- CsRb2I3 [P-3m1]: PBEsol volume per atom 51 Å^3/atom
- ordered Mg0.25Zn0.75Se0.25Te0.75 [R3m]: PBEsol volume per atom 28 Å^3/atom
- C1 Mg1 N2 [R-3m]: PBEsol volume per atom 7 Å^3/atom
- ordered In0.75Al0.25Sb0.25As0.75 [Pm]: HSE06 volume per atom 28 Å^3/atom
- ordered CdSe0.6Te0.4 [R3m]: Stillinger-Weber (force field) volume per atom 30 Å^3/atom
- TiIr7 [Fm-3m], -2% biaxial strain in the (001) plane: r2SCAN+SOC volume per atom 14 Å^3/atom
- YZrCu2Al2 [P-6m2]: HSE06 volume per atom 19 Å^3/atom
- CuAlS2 [P63/mmc], +2.4% uniaxial strain along [11-20]: vdW-DF-C09 volume per atom 19 Å^3/atom [experiment: unstrained CuAlS2 (I-42d): volume = 18.38 Å³/atom (diffraction)]
- At2 Cd1 [P42/nmc]: optB86b-vdW volume per atom 44 Å^3/atom
- Al1 Ga1 In4 P4 Sb2 [P1]: HSE06 volume per atom 26 Å^3/atom
- Co1 Pt3 [C2/m], +1.2% biaxial strain in the (001) plane: HSE12s volume per atom 15 Å^3/atom [experiment: unstrained Co1 Pt3 (Pm-3m): volume = 14.06 Å³/atom (diffraction)]
- Na2 Ni1 Pd2 [C2/m]: PBEsol volume per atom 19 Å^3/atom
- PbBiO2Br [I4mm]: SCAN volume per atom 20 Å^3/atom
- Ag2 Ca1 La1 [Fm-3m]: PBEsol volume per atom 25 Å^3/atom
- CH2As4 [Pm]: rev-vdW-DF2 volume per atom 18 Å^3/atom
- Br1 Cl5 Cs2 Zr1 [Cm]: r2SCAN volume per atom 32 Å^3/atom
- In2 S4 Te1 [C2/m], -1.5% biaxial strain in the (001) plane: rVV10 volume per atom 26 Å^3/atom
- ordered LiMg0.5Cd0.5As [P-4m2]: PBEsol volume per atom 20 Å^3/atom
- Ca2 Ga3 Ru1 [R-3m]: r2SCAN+SOC volume per atom 19 Å^3/atom
- In5N2PSbAs [Cm]: HSE06 volume per atom 23 Å^3/atom
- CoMo [Pm-3m]: EAM (force field) (remark: not the ground state) volume per atom 14 Å^3/atom
- Hg1 K2 Se4 Si1 [I-42m], -2.4% uniaxial strain along [001]: vdW-DF2 volume per atom 30 Å^3/atom
- B1 In1 Ir1 Ni2 [P4/mmm]: PBEsol volume per atom 12 Å^3/atom
- Al1 Ba2 Rh2 [R-3m]: PBEsol volume per atom 31 Å^3/atom